DFT results

r²SCAN+D3(BJ)+SOC run on Hf₂PtSe₃Te₃ (Cm) finished: calculated energy gap = 0.21 eV
GGA-PBEsol run on KLaCdF₆ (P6̄) (remark: doubtful) finished: hole effective mass mh* harmonically averaged over directions = 6.990 m_e
SevenNet-l3i5 (machine-learned potential) run on CsAgF3 (I4/mcm) finished: average volume per atom = 19.0 Å3/atom; vs experiment: volume = 17.94 Å³/atom (diffraction)
vdW-DF run on In₅Sn₃ (P4/mmm) finished: DOS near EF (about ±0.4 eV) = 0.469 states/eV per atom
r2SCAN meta-GGA run on Ir₂RhAl₈(001) (Immm), 5.7 Å thick layer finished: average nearest-neighbour interatomic distance = 2.504 Å, z_max − z_min of the slab's atomic positions = 4.019 Å, shortest interatomic contact = 2.443 Å
PET-OMat-S (machine-learned potential) run on CuAlSeS (Cc) finished: elastic Debye temperature θD = 337.1 K
HISS run on Mg₂Zn₅O₇ (Cm) finished: calculated largest Eg near the Fermi energy = 3.951 eV, calculated HOMO-LUMO gap = 3.951 eV
DFT-LDA run on Rh₅Al(100) (Cmmm), 11.3 Å thick layer finished: DOS near EF (about ±0.2 eV) = 1.344 states/eV per atom
r2SCAN meta-GGA run on orthorhombic perovskite MgTiO₃ (Pnma) finished: formation energy = -3.16 eV/atom; vs experiment: MgTiO3 (R-3): formation enthalpy = -1571.8 kJ/mol (298 K)
r2SCAN meta-GGA run on LaLuO₃(112̄0) (P3m1), 5.6 Å thick layer finished: calculated smallest valence-to-conduction band gap at the same k-point = 3.331 eV; vs experiment: LaLuO3 (Pnma): optical gap = 5.6 eV (at an unstated temperature, on a single crystal)
r2SCAN meta-GGA run on YbHg₂ (P6/mmm), scandium on the ytterbium site (Sc_Yb), 1 out of 12 finished: unit-cell edge length a = 4.893 Å, lattice parameter c = 3.476 Å, mean dopant–neighbour distance over the 14 closest atoms = 3.295 Å, volumetric strain based on volume per atom = -1.136 %
DFT-LDA run on PdSi₃P₄ (I4̄2m) finished: calculated largest Eg near the Fermi energy = 0.263 eV, calculated HOMO-LUMO gap = 0.263 eV